Simulation summary

MACE-MPA-0 (machine-learned potential) gives MoN (P63/mmc) (+4.5% shear strain between [11-20] and [1-100]) an elastic strain energy of 12.32 meV per atom and a shearing stress of 8.773 GPa.
PBE+D3(BJ) gives rhombohedral ordered InSe0.5S0.5 (#160) a theoretical bandgap of 0.48 eV.
GGA-PBEsol predicts that orthorhombic WMnO4 (#65) has a volume per atom of 10.7 Å³/atom. Experimentally, WMnO4 (P2/c) has a volume of 11.58 Å³/atom (diffraction).
GGA-PBE predicts that trigonal IrPtCu (#156) has a DOS within ~0.2 eV of E_F of 1.291 states/eV per atom and a ⟨v_F⟩ of 3.399 10⁵ m/s.
GGA-PBEsol gives marcasite-type osmium diphosphide (#58) (-2% strain applied along the [100] axis) a volume per atom of 14.4 Å³/atom. When unstrained OsP2 (Pnnm) is measured, the volume is 14.45 Å³/atom (120 K, diffraction).
r²SCAN+SOC predicts that rhombohedral ordered Zr0.5Hf0.5C (#166) (using the ZrTaC2 cell parameters) has a DOS within ~0.2 eV of E_F of 0.121 states/eV per atom.
GGA-PBE predicts that tetragonal CrNbC2 (#123) has a DOS within ~0.2 eV of E_F of 0.486 states/eV per atom, a ⟨v_F⟩ of 3.473 10⁵ m/s, a spin polarisation of the electronic states near the Fermi level of 40.67 % and a maximum atom-resolved spin moment of 2.386 μB.
GGA-PBE gives orthorhombic ordered Hf0.5Zr0.5Si2 (#51) an a of 3.671 Å, a b lattice parameter of 3.692 Å, a c-axis lattice parameter of 14.69 Å, a volumetric mass density of 6.372 g/cm^3, an average distance from each atom to its closest neighbor of 2.578 Å and a d_min(Si–first shell) of 2.410 Å.
Stillinger-Weber (force field) predicts that rhombohedral ordered Cd0.5Zn0.5Se (#160) has a Hill shear modulus of 30.04 GPa, a Hill-averaged Young's modulus of 77.27 GPa, a C11 of 112.5 GPa, a C12 of 43.00 GPa, a C13 of 34.60 GPa and a C33 of 95.82 GPa.
GGA-PBEsol predicts that orthorhombic AgAlZr2O6 (#25) (at 5 GPa) has an a of 3.484 Å, a b lattice parameter of 9.014 Å, a c-axis lattice parameter of 4.010 Å, a volumetric mass density of 5.449 g/cm^3, an average distance from each atom to its closest neighbor of 1.971 Å and a mean Ag-site bond distance (CN = 8) of 2.558 Å.
GFN1-xTB (tight binding) predicts that WMoS3Se (R3m) (-3% biaxial strain in the (0001) plane) (remark: doubtful) has a m_e* of 1.37 m0.
CHGNet 0.3.0 (machine-learned potential) predicts that Ru (I4/mmm) has a volume per atom of 14.2 Å³/atom. Measurements on Ru (P63/mmc) find a volume of 13.55 Å³/atom (diffraction).
PET-MAD-S 1.6 (machine-learned potential) gives monoclinic ordered Zr0.5Hf0.5O2 (#13) (using the ZrTiO4 cell parameters) (remark: without LO-TO splitting) a highest optical phonon frequency at Γ of 893 cm^-1.
r²SCAN predicts that orthorhombic InGaAl2N4 (#39) has a theoretical bandgap of 2.04 eV.
MACE-MPA-0 (machine-learned potential) gives trigonal Cd4SSeTe2 (#156) a volume per atom of 32.5 Å³/atom.
DFT-LDA gives HfZr4N5 (I4/m) a volume per atom of 11.5 Å³/atom.